First-principles data

- monoclinic LiAsO₂ (space group P2₁, monoclinic): PBE0 band gap by PBE0 5.32 eV
- orthorhombic yttrium cobalt oxide YCoO₃ (space group Pnma, orthorhombic): PBE0 band gap by PBE0 3.94 eV
- rhombohedral La₂MgGeO₆ (space group R3̄, rhombohedral): PBE0 band gap by PBE0 6.75 eV
- hexagonal Y₂O₂S (space group P6₃/mmc, hexagonal): PBE0 band gap by PBE0 4.70 eV; vs experiment: Y2O2S (P-3m1): band gap 4.6 eV